Simulation summary

- hexagonal Zr₂Mo₂C₃Si (P6₃mc, No. 186): PET-MAD-S 1.6 (machine-learned potential) heat of formation -0.53 eV per atom
- NaLi5As2 (P3m1): PBEsol heat of formation -0.63 eV per atom
- Sc2TaNbO8 (Immm): PBE electron effective mass m* 1.00 m_e
- trigonal ScGe₂SbTe₅ (P3m1, No. 156): HSE06 calculated E_gap 0.65 eV
- L12 NbZn₃: rSCAN calculated E_gap 0.00 eV
- cubic Cu₂AuSn (F-43m, No. 216): PET-OMat-S (machine-learned potential) second-order elastic constant C11 79.16 GPa, second-order elastic constant C12 108.5 GPa, second-order elastic constant C44 10.34 GPa
- fluorite-type NiSi₂, 1.5 GPa: PET-MAD-S 1.6 (machine-learned potential) (remark: without LO-TO splitting) highest Γ-point phonon frequency 335 cm-1
- body-centered cubic Nb: PBEsol average volume per atom 17.4 Å3/atom; vs measured: volume = 18.07 Å³/atom (diffraction)
- monoclinic Co₃Ni₂Si₁₀ (C2/m, No. 12): r2SCAN heat of formation -0.43 eV per atom
- hexagonal Sc₂F₃Cl₃ (P-6m2, No. 187), at the lattice parameters of Lu₂F₃Cl₃: BLYP calculated smallest direct gap 1.947 eV
- hexagonal ZnTe (P6₃mc, No. 186): Stillinger-Weber (force field) lowest zone-centre optic mode frequency (negative when imaginary) 39.88 cm-1
- rhombohedral Hg₅SSe₂Te₂ (R3m, No. 160): Stillinger-Weber (force field) second-order elastic constant C44 15.52 GPa, ν_VRH 0.349, longitudinal sound velocity vl (polycrystalline) 2.947 km/s, transverse elastic wave velocity in the polycrystal 1.420 km/s, Debye temperature from elastic wave velocities 153.7 K
- monoclinic PtPdCo₂Si₄ (Pm, No. 6): optB86b-vdW (remark: doubtful: it includes the strain energy of another functional's geometry) heat of formation -0.59 eV per atom
- orthorhombic TiRhAl₂ (Pmc2₁, No. 26): PBEsol heat of formation -0.60 eV per atom
- trigonal Na₂PdC₂ (P-3m1, No. 164): HSE06@PBE calculated E_gap 1.63 eV; vs measured: smallest direct gap = 2.09 eV (powder, diffuse reflectance)
- orthorhombic Pb₂SnSe₃ (Cmcm, No. 63): PBEsol heat of formation -0.50 eV per atom